Crystal  Symmetry  Method  Remark  Result  observed
boron sulfide-I  -  SCAN  -  lattice constant a 4.097 Å; lattice constant b 10.771 Å; lattice constant c 18.973 Å; cell angle β 97.16 degrees  -
demicheleite-(Br) (bismuth sulfobromide)  -  HSE06  -  lattice constant a 8.371 Å; lattice constant b 4.070 Å; lattice constant c 10.380 Å  a = 8.155, b = 4.064, c = 9.86 Å (powder X-ray diffraction, on the paper's own axes)
NaCl-type strontium sulfide  -  revTPSS  -  lattice constant a 6.041 Å  a = 6.02 Å (298 K)
cubic boron antimonide (BSb)  F-43m  rVV10  -  lattice constant a 5.302 Å  -
yttrium iron garnet (YIG)  -  PBE+U  -  lattice constant a 12.493 Å  a = 12.376 Å (garnet, 0 K)
rock-salt hafnium nitride  Fm-3m  OFR2  -  lattice constant a 4.514 Å  a = 4.524 Å (B1 (NaCl))
cubic Laves phase NbCo2  -  PBE  -  lattice constant a 6.730 Å  a = 6.758 Å (C15 Cu2Mg type)
orthorhombic cobalt gallate (CoGa2O4)  Imma  r2SCAN+D4  -  lattice constant a 5.763 Å; lattice constant b 5.912 Å; lattice constant c 8.356 Å  -
Sr  Fm-3m  vdW-DF-cx  -  lattice constant a 5.931 Å  a = 6.08 Å (fcc)
tetragonal KAg2SbS4  I-42m  r2SCAN  -  lattice constant a 6.856 Å; lattice constant c 8.645 Å  a = 6.886, c = 8.438 Å (diffraction)
orthorhombic gadolinium manganite  -  PBEsol  -  lattice constant a 5.619 Å; lattice constant b 7.533 Å; lattice constant c 5.271 Å  a = 5.318, b = 5.866, c = 7.431 Å (orthorhombic distorted perovskite (Pbnm), single crystal, Pbnm setting, on the paper's own axes)
orthorhombic Ag5SbS4  Cmc21  rev-vdW-DF2  -  lattice constant a 7.816 Å; lattice constant b 12.312 Å; lattice constant c 8.653 Å  a = 7.84, b = 12.47, c = 8.54 Å (diffraction, on the paper's own axes)
tetragonal lanthanum oxybromide (LaOBr)  P4/nmm  r2SCAN  -  lattice constant a 4.156 Å; lattice constant c 7.600 Å  a = 4.159, c = 7.392 Å
hexagonal rhenium diboride  -  rVV10  -  lattice constant a 2.925 Å; lattice constant c 7.542 Å  a = 2.9, c = 7.476 Å (powder X-ray diffraction)
tetragonal cadmium telluromolybdate (CdMoTeO6)  P-421m  MS2  -  lattice constant a 5.271 Å; lattice constant c 9.125 Å  a = 5.284, c = 9.059 Å (powder X-ray diffraction)
orthorhombic lithium perchlorate (LiClO4)  Pnma  PBE0  -  lattice constant a 8.670 Å; lattice constant b 6.936 Å; lattice constant c 4.890 Å  a = 8.657, b = 6.913, c = 4.832 Å (diffraction, on the paper's own axes)
chernovite-(Y) (yttrium arsenate)  -  PBEsol  -  lattice constant a 7.051 Å; lattice constant c 6.273 Å  a = 7.044, c = 6.248 Å (zircon)
cubic molybdenum (Mo)  Im-3m  LAK  -  lattice constant a 3.192 Å  a = 3.15 Å
Ta  Im-3m  OFR2  -  lattice constant a 3.285 Å  a = 3.306 Å (cubic, powder)
orthorhombic La3Ni  Pnma  vdW-DF3-opt2  -  lattice constant a 7.072 Å; lattice constant b 10.069 Å; lattice constant c 6.499 Å  -
β′-CuZn  -  vdW-DF2  -  lattice constant a 3.070 Å  a = 2.951 Å (CsCl type (B2))
1T-titanium ditelluride  -  BLYP  it relaxed far from the starting structure  lattice constant a 3.905 Å; lattice constant c 13.143 Å  a = 3.757 Å (CdI2 type)
tetragonal lutetium nickel borocarbide (LuNi2B2C)  I4/mmm  HSEsol  -  lattice constant a 3.437 Å; lattice constant c 10.312 Å  a = 3.464, c = 10.631 Å (diffraction)
orthorhombic CsErZnSe3  Cmcm  revPBE+D3  -  lattice constant a 4.068 Å; lattice constant b 15.890 Å; lattice constant c 10.743 Å  a = 4.117, b = 15.816, c = 10.857 Å (153 K, diffraction, on the paper's own axes)
forsterite (magnesium orthosilicate)  Pnma  HSE06  -  lattice constant a 10.204 Å; lattice constant b 5.978 Å; lattice constant c 4.749 Å  a = 10.208, b = 5.985, c = 4.753 Å (295 K, diffraction, on the paper's own axes)
OsTe2  Pa-3  rVV10  -  lattice constant a 6.561 Å  a = 6.382 Å (pyrite type)
LiYbW2O8  P2/c  HSE06  -  lattice constant a 4.954 Å; lattice constant b 5.927 Å; lattice constant c 10.867 Å; cell angle β 114.94 degrees  -
Ce15B8N25  R-3c  HSEsol  -  lattice constant a 14.095 Å; lattice constant c 20.811 Å  a = 14.5, c = 21.155 Å (diffraction)
CsOs2O6  Fd-3m  B3LYP  -  lattice constant a 10.238 Å  a = 10.149 Å (β-pyrochlore)
H4B2O4  P21/c  rVV10  -  lattice constant a 7.284 Å; lattice constant b 7.658 Å; lattice constant c 6.924 Å; cell angle β 114.80 degrees  -
rhombohedral manganese bismuth telluride (Bi2MnTe4)  R-3m  LDA  -  lattice constant a 4.228 Å; lattice constant c 39.828 Å  a = 4.334, c = 40.91 Å (diffraction)
monoclinic K3Ta2AsSe11  Cc  LDA  -  lattice constant a 14.576 Å; lattice constant b 12.559 Å; lattice constant c 9.627 Å; cell angle β 100.10 degrees  -